{"compound": "InAl3AsSb3", "space_group": "R3m", "system": "at the lattice parameters of InAl3PSb3", "method": "PET-OMat-S (machine-learned potential)", "remark": "without LO-TO splitting", "top optical phonon [cm⁻¹]": 330}
{"compound": "GaAlP2", "space_group": "P-4m2", "system": "(110)-plane biaxial strain: -1.6%", "method": "r2SCAN", "lowest optical phonon at the zone centre (negative if imaginary) [cm⁻¹]": 104.6, "mean lattice thermal conductivity at 300 K [W/(m K)]": 48.82, "lattice thermal conductivity across the c axis at 300 K [W/(m K)]": 55.44, "lattice thermal conductivity along the c axis at 300 K [W/(m K)]": 35.58, "mean lattice thermal conductivity at 300 K with a single isotope of each element [W/(m K)]": 50.32}
{"compound": "MgAgAuGeS4", "space_group": "I-4", "method": "SG4", "remark": "doubtful: it includes the strain energy of another functional's geometry", "energy of formation [eV per atom]": -0.4}
{"compound": "Mg2Cd2Te3S", "space_group": "Pm", "method": "r2SCAN", "mean electron mass [electron masses]": 0.16}
{"compound": "TiV2Rh9", "space_group": "P-3m1", "method": "HSE06", "energy of formation [eV per atom]": -0.6}
{"compound": "SnGe4Si7", "space_group": "P3m1", "method": "HSE06", "remark": "doubtful: the gap is so narrow that the bands may be inverted", "hole mass (harmonic mean over directions) [m_e]": 0.200}
{"compound": "Al6P2AsSb3", "space_group": "P3m1", "method": "SevenNet-l3i5 (machine-learned potential)", "volume [Å³ per atom]": 26}
{"compound": "SnGe3Si2N8", "space_group": "R-3m", "method": "HSE06", "calculated smallest direct gap [eV]": 2.586}
{"compound": "Mg3RhGa2", "space_group": "Immm", "system": "uniaxially strained by -2% along [100]", "method": "optB86b-vdW", "density of states within about 0.2 eV of the Fermi level [states/eV per atom]": 0.466}
{"compound": "scheelite-type scandium vanadate", "method": "PET-OMAD-S (machine-learned potential)", "elastic constant C44 [GPa]": 47.14, "Poisson's ratio (Hill average)": 0.372, "longitudinal speed of sound in a polycrystal [km/s]": 7.317, "transverse speed of sound in a polycrystal [km/s]": 3.299, "elastic Debye temperature [K]": 509.5}
{"compound": "ZnCdGeSe4", "space_group": "I-4", "method": "PBEsol", "hole mass (harmonic mean over directions) [m_e]": 0.301, "shear modulus (Hill average) [GPa]": 16.98, "Young's modulus (Hill average) [GPa]": 43.60, "highest zone-centre vibration of the computed cell [cm⁻¹]": 274.8, "energy of mixing from Cd2GeSe4 and Zn2GeSe4 in the I-42m structure [meV/atom]": 1.419, "Poisson's ratio (Hill average)": 0.284}
{"compound": "ZrTi3Ta4Si4", "space_group": "Amm2", "method": "r2SCAN", "mean distance from Ti to its 5 nearest neighbours [Å]": 2.711}
{"compound": "HfSi2GeO8", "space_group": "Immm", "method": "PBEsol", "volume [Å³ per atom]": 9}
{"compound": "Co4PtNi", "space_group": "P6/mmm", "system": "under 12 GPa", "method": "r2SCAN+rVV10", "density of states within about 0.2 eV of the Fermi level [states/eV per atom]": 0.743, "spin polarisation near the Fermi level [%]": -66.33, "largest spin moment on one atom [μB]": 2.043}
{"compound": "LaNiO4", "space_group": "P-1", "method": "HISS", "remark": "doubtful", "calculated band gap [eV]": 3.3}
{"compound": "Sr4As", "space_group": "Pm-3m", "system": "on the lattice of Ba4As", "method": "r2SCAN", "mean distance to the nearest neighbour [Å]": 3.554, "mean distance from the Sr site to its first shell of neighbours [Å]": 4.188}
{"compound": "Sr2AuGe", "space_group": "Amm2", "method": "PBEsol", "volume [Å³ per atom]": 29}
{"compound": "In3Al2AsSb4", "space_group": "R3m", "method": "PBEsol", "calculated band gap [eV]": 0.0}
{"compound": "RbKO", "space_group": "F-43m", "method": "vdW-DF-cx", "mean electron mass [electron masses]": 0.39}
{"compound": "HfAsP", "space_group": "P4/nmm", "method": "PBEsol", "density of states within about 0.2 eV of the Fermi level [states/eV per atom]": 0.349, "shear modulus (Hill average) [GPa]": 58.37, "Young's modulus (Hill average) [GPa]": 152.6, "elastic constant C11 [GPa]": 200.3, "elastic constant C12 [GPa]": 101.6, "elastic constant C13 [GPa]": 79.35}
{"compound": "TiAgAl6", "space_group": "P4/mmm", "method": "HSE06", "volume [Å³ per atom]": 16}
{"compound": "PbNi2Sn2O7", "space_group": "I4/mmm", "method": "HSE06", "remark": "not the ground state", "calculated band gap [eV]": 2.9}
{"compound": "CsLi2BiBr6", "space_group": "R-3", "system": "(10-10)-plane biaxial strain: +0.5%", "method": "PBEsol", "lowest optical phonon at the zone centre (negative if imaginary) [cm⁻¹]": 30.60, "mean electronic relative permittivity": 3.319, "long-wavelength refractive index (mean over directions)": 1.822}
{"compound": "rubidium hexachlorozirconate (Rb2ZrCl6)", "space_group": "P-3m1", "method": "PBEsol", "volume [Å³ per atom]": 28, "experimental value": "Rb2ZrCl6 (Fm-3m): volume = 29.29 Å³/atom (diffraction)"}